PBE gives HgPbS2 (space group I4/mcm) a V/N of 24 Å^3/atom.
PBEsol gives LaScNiO4 (space group I4mm) (at 2 GPa) a relative volume change of -1.189 %.
PBEsol gives WMo3Ir2Pt2 (space group Pmm2) a formation energy per atom of -0.4 eV per atom.
PBE+U predicts that CrCoSr3O6 (space group R-3c) has a magnetic moment per atom of 0.3 Bohr magnetons per atom.
PBE+D3(BJ) predicts that Al4P2AsSb (space group Cm) (remark: doubtful: it includes the strain energy of another functional's geometry) has a formation energy per atom of -0.4 eV per atom.
PBE gives Ge2CSe6 (space group C222) (at 3 GPa) a lattice parameter a of 6.151 Å, a lattice parameter b of 12.12 Å, a unit-cell edge length c of 6.880 Å, a theoretical density of 4.086 g/cm3, an avg. NN distance r_NN of 2.167 Å and a shortest C–neighbor distance in the first coordination shell of 1.992 Å.
HSE06@PBE gives Sr2PdO3 (space group Immm) a calculated band gap of 1.9 eV.
vdW-DF-cx predicts that MnCuO2 (space group P-1) (+2.4% biaxial strain in the (100) plane, other dimensions held) has a calculated band gap of 0.6 eV.
PBE predicts that NbTaLu2O8 (space group P2) (-1.2% biaxial strain in the (010) plane) has a lattice parameter a of 5.028 Å, a lattice parameter b of 5.607 Å, a unit-cell edge length c of 5.202 Å, a theoretical density of 8.556 g/cm3, an avg. NN distance r_NN of 1.967 Å and a shortest Nb–neighbor distance in the first coordination shell of 1.864 Å.
LDA gives bcc Li a V/N of 19 Å^3/atom. Measurements on it find a volume of 21.61 Å³/atom (293 K, diffraction).
PBEsol predicts that ordered MnSe0.5Te0.5 (space group P-6m2) (-2.4% uniaxial strain along [0001]) (remark: doubtful) has a density of states within about 0.2 eV of the Fermi energy of 0.292 states/eV per atom.
rVV10 predicts that SnZrSrBaO6 (space group F-43m) has a V/N of 15 Å^3/atom.
GFN1-xTB (tight binding) predicts that ordered Hf0.25Ti0.75O2 (space group C222) (-3% biaxial strain in the (001) plane) has an E_strain of 11.99 meV per atom and an average in-plane normal stress (+ tensile, − compressive) of -6.143 GPa.
RPBE predicts that InAu2Ag (space group F-43m) has a V/N of 20 Å^3/atom.
PBE predicts that AlGa2BAs4 (space group P3m1) has a V/N of 21 Å^3/atom.
PET-OMat-S (machine-learned potential) predicts that 2H-AgNiO2 (space group P63/mmc) has a frequency of the lowest Γ-point optical mode (negative values denote imaginary frequencies) of 40.33 cm^-1.